r2SCAN + spin-orbit coupling predicts that tetragonal K4ReO5 (space group No. 79) has a spin magnetisation of 0.07 T.
r2SCAN + spin-orbit coupling gives tetragonal Fr2MoOF5 (space group No. 107) a spin magnetisation of 0.06 T.
r2SCAN + spin-orbit coupling gives orthorhombic YFe2Al (space group No. 51) a spin magnetisation of 0.71 T.
r2SCAN + spin-orbit coupling predicts that trigonal Rb3GdV2O8 (space group No. 164) has a spin magnetisation of 0.33 T.
r2SCAN + spin-orbit coupling predicts that hexagonal LaCo3Zn2 (space group No. 191) has a spin magnetisation of 0.51 T.
r2SCAN + spin-orbit coupling predicts that rhombohedral ZnWF6 (space group No. 148) (remark: may be wrong, to judge by measurements) has a spin magnetisation of 0.22 T.
r2SCAN + spin-orbit coupling gives tetragonal Ti4Co5Ni (space group No. 123) a spin magnetisation of 0.31 T.
r2SCAN + spin-orbit coupling gives tetragonal Co3Zn4 (space group No. 139) a spin magnetisation of 0.67 T.
r2SCAN + spin-orbit coupling predicts that hexagonal Ti2Fe3Si (space group No. 194) has a spin magnetisation of 0.61 T.
r2SCAN + spin-orbit coupling gives KNaGdNbO5 (space group P4/nmm) a spin magnetisation of 0.62 T.
r2SCAN + spin-orbit coupling predicts that tetragonal SrFe4Al8 (space group No. 139) has a spin magnetisation of 0.49 T.
r2SCAN + spin-orbit coupling gives orthorhombic YFe5Al7 (space group No. 44) a spin magnetisation of 0.65 T. Measurements on YFe5Al7 (I4/mmm) find a saturation moment per atom of 0.446 μB (iron magnetization per formula unit).
r2SCAN + spin-orbit coupling predicts that monoclinic FeNi2 (space group No. 12) has a spin magnetisation of 1.54 T. As measured, FeNi2 (alloy, Fm-3m) has a saturation moment per atom of 1.444 μB (2 K, SQUID).
r2SCAN + spin-orbit coupling gives Mn3Cr2Si3O12 garnet a spin magnetisation of 1.20 T.
r2SCAN + spin-orbit coupling gives tetragonal CsEu2Cl5 (space group No. 140) a spin magnetisation of 0.71 T.
r2SCAN + spin-orbit coupling predicts that Fe2CrGe (space group F-43m) has a spin magnetisation of 0.46 T.